First-principles data

When FeSi-type RuSi (P213) (-1% uniaxial strain along [110]) is calculated with PET-MAD-S 1.6 (machine-learned potential), the volume per atom is 13.1 A^3/atom. When BiGaSO6 (P312) is calculated with r2SCAN, the calculated minimum vertical band gap is 2.892 eV. We ran EAM (force field) on PtCu2 (C2/m, No. 12) and found that its min. optical phonon freq. at Γ (imag. as negative) is 86.01 cm⁻¹. When MgNi2Al (P4/mmm, No. 123) is calculated with r2SCAN, the ρ_ab (phonon-limited, 300 K) is 6.708 uOhm cm, the c-axis electron-phonon resistivity at 300 K is 6.638 uOhm cm, the λ_e-ph is 0.226 and the electron mean free path λ (300 K) is 16.13 nm. We ran vdW-DF3-opt2 on Nb3Sc2Zn (P4/mmm, No. 123) and found that its E_f is 0.09 eV atom⁻¹. We ran PBEsol on BaCaS2 (R-3m, No. 166) ((0001) in-plane biaxial strain of -0.8%) and found that its strain energy per atom is 1.017 meV atom⁻¹ and its mean in-plane stress σ_∥ (positive = tensile) is -0.711 GPa. We ran DD-RSH-CAM on SrHN (I4mm, No. 107) and found that its calculated energy gap is 3.90 eV. When MgSnCl6 (R-3, No. 148) is calculated with r2SCAN, the conduction-band effective mass is 0.78 m₀. When Sc6WO12 (R-3) is calculated with AM05, the calculated energy gap is 3.22 eV. Measurements on unstrained CaO (Fm-3m) find a highest zone-centre phonon of 311 cm⁻¹. We ran LDA on lime (CaO) (-1.6% axial strain in the [110] direction) (remark: without LO-TO splitting) and found that its highest optical phonon frequency at Γ is 306 cm⁻¹. When NbAgCo4 (F-43m, No. 216) is calculated with HSEsol (remark: doubtful), the min. optical phonon freq. at Γ (imag. as negative) is -302.4 cm⁻¹. We ran OFR2 on SrAg2 (C2/m, No. 12) and found that its near-Fermi-level density of states (DOS, window half-width ≈ 0.4 eV) is 0.383 states/eV per atom. We ran PBEsol+DMFT on AgVO3 (R-3c, No. 167) (lattice parameters set to AgTaO3 values) and found that its largest persistent d-electron local moment in the paramagnet is 0.055 μB and its max. d-shell μ_inst is 1.485 μB. When KVOBr3Cl (P1, No. 1) ((001) in-plane biaxial strain of +1.5%) is calculated with PBEsol (remark: doubtful), the mean high-frequency relative permittivity is 4.852 and the long-wavelength refractive index n_∞ averaged over polarisation directions is 2.203. When CsLiMgO2 (C2/m) is calculated with vdW-DF-cx (remark: doubtful), the hole eff. mass (directional harmonic avg.) is 3.443 m₀. As measured, unstrained Mg2PN3 (Cmc21) has a volume of 10.87 Å³/atom (diffraction). When wurtzite-derived Mg2PN3 (+0.5% axial strain in the [001] direction) is calculated with r2SCAN+D3(BJ), the volume per atom is 10.7 A^3/atom. When BaSrCu3O5 (Amm2) is calculated with vdW-DF3-opt2, the volume per atom is 14.1 A^3/atom. We ran PET-MAD-S 1.6 (machine-learned potential) on Ti2MoGa2 (C2/m, No. 12) and found that its bulk modulus B_0 is 127 GPa. We ran r2SCAN+SOC on Au2Ge2BiSb (Pm) (+1% uniaxial strain along [001]) and found that its volume per atom is 23.0 A^3/atom. When Mg4ZnCd3Al4 (P-43m) is calculated with PET-OMAD-S (machine-learned potential), the volume per atom is 21.4 A^3/atom. When BaLa (P-6m2, No. 187) is calculated with BLYP, the min. optical phonon freq. at Γ (imag. as negative) is 36.20 cm⁻¹. When Zr4ZnGa (I422, No. 97) is calculated with SCAN, the near-Fermi-level density of states (DOS, window half-width ≈ 0.2 eV) is 0.845 states/eV per atom. When YLuV2Se8 (I-4, No. 82) is calculated with r2SCAN, the volume per atom is 24.8 A^3/atom. As measured, Li2TiF6 (P42/mnm) has a volume of 10.64 Å³/atom (diffraction). When Li2TiF6 (P-31m, No. 162) is calculated with PET-MAD-S 1.6 (machine-learned potential), the volume per atom is 10.0 A^3/atom. We ran PBEsol+D3 on Cs2SrCdCl6 (Fm-3m, No. 225) and found that its VRH Poisson's ratio is 0.303, its polycrystalline P-wave velocity is 3.819 km s⁻¹, its transverse sound velocity v_t of the polycrystalline aggregate is 2.030 km s⁻¹ and its elastic-constant Debye temperature T_D is 215.0 K. When ZnLaCoAl2 (P4/mmm) is calculated with PBEsol (remark: without LO-TO splitting), the highest optical phonon frequency at Γ is 466 cm⁻¹. We ran HSE06 on cubic antiperovskite Sr3SnO (-1.6% axial strain in the [001] direction) and found that its volume per atom is 26.9 A^3/atom. Experiment gives Li3AsO4 (Pmn21) a formation enthalpy of -1702 kJ/mol (298 K, Barin's thermochemical tables). We ran PBEsol on Li3AsO4 (I-42m, No. 121) and found that its E_f is -1.96 eV atom⁻¹. We ran PBEsol on KYIn2I5Cl (P1, No. 1) and found that its min. optical phonon freq. at Γ (imag. as negative) is 29.49 cm⁻¹. In experiments on unstrained InSb (zinc blende, F-43m), the highest zone-centre phonon is 180 cm⁻¹ (Raman spectroscopy). We ran PBEsol on wurtzite InSb (shear strain of +3.6% between the [1-100] and [0001] directions) (remark: without LO-TO splitting) and found that its highest optical phonon frequency at Γ is 175 cm⁻¹. When Hf2PdAg (Fm-3m, No. 225) is calculated with r2SCAN, the ρ_calc is 12.70 g/cm^3, the ⟨d_NN⟩ is 2.895 Å, the lattice constant a is 6.686 Å and the average distance from the Hf site to its 8 nearest neighbors is 2.895 Å. When BaMgTiSe4 (P4/nbm, No. 125) is calculated with SevenNet-0 (machine-learned potential), the bulk modulus B_0 is 20 GPa.